Calculated properties

Compound & Space group & Case & Theory & Volume [Å³/atom] & experimental value \\
\hline
PbB2CGe & Ima2 & at 9 GPa & PW91 & 14.7 & - \\
cubic SrSnO$_{3}$ & - & P = 3 GPa & PET-OMAD-S+D3(BJ) (machine-learned potential) & 12.9 & SrSnO3 (Pnma) at ambient pressure: volume 13.07 Å³/atom (diffraction) \\